- ordered Hf0.5Ti0.5 [Cm, No. 8]: r2SCAN volume 19.9 A^3/atom
- MoWSe2Te2 [P-6m2, No. 187], (0001) in-plane biaxial strain of -2.25%: r²SCAN+D3(BJ) lowest optical-branch frequency at the BZ center (negative for an imaginary mode) 25.22 1/cm
- Ni6OF11 [Amm2]: PBE+U magnetic moment per atom 0.06 μB/atom
- TiSnBa2O6 [P4/mmm, No. 123], under 6 GPa pressure: r2SCAN (remark: doubtful) effective mass of electrons 0.70 mₑ
- Al5In2P7 [I-4m2, No. 119]: PBE+D3 directionally averaged hole effective mass (harmonic mean) 0.327 mₑ
- PtS2 [P-3m1, No. 164], uniaxial strain ε = +1.6% along [1-100]: PBE+D3(BJ) (remark: without LO-TO splitting) ω_max(Γ) 330 1/cm; vs experimental value: PtS2 (P-3m1): highest zone-centre phonon = 343 cm⁻¹ (film, Raman)
- TiSSe, atomically thin sheet, biaxial in-plane strain ε = +2.4%: BLYP energy relative to the unstrained structure 10.24 meV per atom, mean normal membrane stress (tension positive) 1.781 N/m
- SnZr2HfO8 [Amm2, No. 38], (010) in-plane biaxial strain of +0.5%: CHGNet 0.3.0 (machine-learned potential) energy relative to the unstrained structure 0.317 meV per atom, mean in-plane stress (negative in compression) 0.900 GPa
- Cr2WTaP4 [Amm2, No. 38], under 9 GPa pressure: PBEsol volume 12.9 A^3/atom
- Nb2ZrHfO8 [Pmm2, No. 25]: PW91 volume 11.1 A^3/atom
- NbTaCN [R3m, No. 160], (10-10) in-plane biaxial strain of -2%: PET-OMat-S (machine-learned potential) volume 11.0 A^3/atom
- ordered KCl0.75Br0.25 [R-3m, No. 166], (0001) in-plane biaxial strain of +1%: PBEsol out-of-plane strain normal to (0001) -1.065 %